When C8H6Cl2LiN2O5 [P-1, #2] is calculated with r2SCAN+rVV10, the cell volume per atom is 12 Å³/atom. In experiments on it, the volume is 12.07 Å³/atom (120 K, diffraction). When ordered W0.5Mo0.5Cr [Fm-3m, #225] is calculated with r²SCAN, the cell volume per atom is 14 Å³/atom.